Computed values

With PBE, we obtain for O replacing N in NRuTa (P4/nmm) (site fraction 1/8) a lattice constant a of 3.001 Å, a c-axis length of 8.131 Å, a mean dopant-site bond length (CN = 6) of 2.288 Å and a ΔV/V (per-atom volumes) of 0.333 %.
With rev-vdW-DF2, we obtain for Sb replacing Pt in PtSeTe (P3m1) (site fraction 1/9) a lattice constant a of 3.960 Å, a c-axis length of 5.129 Å, a mean dopant-site bond length (CN = 6) of 2.857 Å and a ΔV/V (per-atom volumes) of 2.468 %.
With PBEsol, we obtain for Sc replacing Ta in Co6MoTa (P4/mmm) (site fraction 1/4) a lattice constant a of 5.047 Å, a c-axis length of 3.559 Å, a mean dopant-site bond length (CN = 12) of 2.566 Å and a ΔV/V (per-atom volumes) of 0.234 %.
Calculations on P replacing S (site 4 of 5) in a sheet of MoS5SeW2 (site fraction 1/15) with PBE yield a lattice constant a of 3.221 Å, a unit cell dimension b of 16.72 Å, a vertical distance between the top and bottom atoms of 3.302 Å, a mean dopant-site bond length (CN = 3) of 2.428 Å and a relative change in area per atom of 0.808 %.
Calculations on B2O6ScY (R-3) with PBE yield a lattice constant a of 4.893 Å and a c-axis length of 16.07 Å.
Experimentally, CdF6Pt (R-3) has a = 5.116 Å (single crystal, X-ray diffraction). With PBE, we obtain for CdF6Pt (R-3) a lattice constant a of 5.300 Å and a c-axis length of 14.64 Å.
With PBE+D3(BJ), we obtain for In4SSe3 (P3m1) a lattice constant a of 3.983 Å and a c-axis length of 16.56 Å.
Measurements on CuInSe2 (I-42d) find a = 5.76 Å and a density of 5.77 g/cm³ (chalcopyrite). With PBE, we obtain for chalcopyrite copper indium diselenide (I-42d) a lattice constant a of 5.869 Å, a c-axis length of 11.81 Å, a density of 5.492 g/cc, a mean nearest-neighbour (NN) spacing of 2.498 Å and an avg. distance from In to its 4 NNs of 2.658 Å.
With PBEsol, we obtain for a two-dimensional structure of S4SeTe3Zr4 (remark: doubtful: the k-mesh, or the interpolation on it, may be too coarse) a lattice constant a of 3.699 Å, a unit cell dimension b of 6.429 Å and a vertical distance between the top and bottom atoms of 3.333 Å.
With PBE+D3(BJ), we obtain for O8Sn7Zn (Cm) a lattice constant a of 12.14 Å, a unit cell dimension b of 7.709 Å, a c-axis length of 6.071 Å, a density of 6.125 g/cc, a mean nearest-neighbour (NN) spacing of 2.164 Å and a conventional-cell β of 102.1 deg.
With PBEsol, we obtain for a Cd substitutional (site 2 of 2) in 4H hexagonal silver (site fraction 1/36) a lattice constant a of 2.871 Å, a c-axis length of 9.401 Å, a mean dopant-site bond length (CN = 12) of 2.884 Å and a ΔV/V (per-atom volumes) of 0.385 %.
Experimentally, HgSe (F-43m) has a = 6.069 Å (tiemannite). With PBEsol, we obtain for zinc-blende HgSe (F-43m) a lattice constant a of 6.140 Å.
Calculations on Fe replacing Mo (next to 5 S and 1 Se) in MoS3SeW (Cm) (site fraction 1/4) with r²SCAN+D3(BJ) yield a lattice constant a of 25.62 Å, a unit cell dimension b of 3.206 Å, a c-axis length of 5.539 Å, a mean dopant-site bond length (CN = 6) of 2.366 Å and a ΔV/V (per-atom volumes) of -0.247 %.
Measurements on Ca2SnO4 (Pbam) find a = 5.754, b = 9.702, c = 3.266 Å (diffraction, on the paper's own axes). Calculations on calcium orthostannate (Pbam) with PBE yield a lattice constant a of 5.793 Å, a unit cell dimension b of 9.825 Å and a c-axis length of 3.303 Å.
Calculations on F replacing O in CsCuO (Cmcm) (dopant: F, 8.33%) with PBEsol yield a lattice constant a of 5.899 Å, a unit cell dimension b of 10.36 Å, a c-axis length of 4.953 Å, a mean dopant-site bond length (CN = 2) of 2.100 Å and a ΔV/V (per-atom volumes) of 0.061 %.
With r²SCAN+D3(BJ), we obtain for Bi replacing Se (site 2 of 3) in Pt3SSe5 (R3) (dopant: Bi, 20%) a lattice constant a of 6.563 Å, a c-axis length of 15.20 Å, a mean dopant-site bond length (CN = 3) of 2.725 Å and a ΔV/V (per-atom volumes) of 1.633 %.